DFT results

Within GGA-PBEsol, CoIn2TiO6 (R3) is found to have a maximum site-projected spin moment of 2.515 Bohr magnetons.
Ag2Ni3TaO8 (R-3m) was studied in r²SCAN, where its maximum site-projected spin moment equals 1.320 Bohr magnetons.
Within optB86b-vdW, RuCu (Pm-3m) is found to have a cell volume per atom of 12.6 Å3/atom.
Within HSE, WPd4 (I4/m) is found to have a mean density of states in a window of roughly ±0.2 eV centred on EF of 0.539 states/eV per atom.
Within GGA-PBEsol, Lu2Mn2O3Se2 (I4/mmm) (remark: not the ground state) is found to have a mean density of states in a window of roughly ±0.2 eV centred on EF of 0.251 states/eV per atom, a spin polarization P close to the Fermi level of -15.49 %, a Voigt–Reuss–Hill shear modulus of 37.90 GPa, a Young's modulus (Voigt–Reuss–Hill average) of 99.83 GPa, a C11 of 217.7 GPa and a C12 of 70.21 GPa.
Within r2SCAN0, Cu2CdSiTe4 (Ama2) (applied [100]–[010] shear of +6.75%) is found to have a computed VBM–CBM gap of 1.99 eV.
AgMnS2 (P63/mmc) was studied in MACE-MPA-0 (machine-learned potential), where its ΔEf equals -0.41 eV per atom.
Within LDA, AgAuNiSn (P3m1) (at 2.5 GPa) is found to have a mean density of states in a window of roughly ±0.2 eV centred on EF of 0.417 states/eV per atom and an average Fermi velocity of 5.815 10⁵ m/s.
Measurements on CdIn2O4 (Fd-3m) find a volume of 13.75 Å³/atom (diffraction). Within TM, CdIn2O4 (P-42m) is found to have a cell volume per atom of 17.4 Å3/atom.
Within r²SCAN, Co3Ni (I4/mmm) (at 2 GPa) is found to have a cell volume per atom of 10.6 Å3/atom.
urea phase IV (CH4N2O) (at 2 GPa) was studied in PET-MAD-S 1.6+D3(BJ) (machine-learned potential), where its cell volume per atom equals 7.2 Å3/atom.
Within GGA-PBEsol, Ge2SSeTe2 (P2) (fixed Sn2SSeTe2 cell) is found to have a mean nearest-neighbour (NN) spacing of 2.480 Å and a Ge-site bond distance averaged over the first neighbor shell of 2.487 Å.
Within r²SCAN, PbHgSSe (R-3m) is found to have a mean density of states in a window of roughly ±0.2 eV centred on EF of 0.096 states/eV per atom.
Within r2SCAN-L, Ca4Pd2Au (R-3m) is found to have a computed VBM–CBM gap of 0.00 eV.
Within LDA, Ca2LaPt2PdGe3 (Amm2) (remark: doubtful: it includes the strain energy of another functional's geometry) is found to have a ΔEf of -0.88 eV per atom.
Ga2B4N3P3 (P3m1) was studied in HSE, where its computed VBM–CBM gap equals 0.00 eV.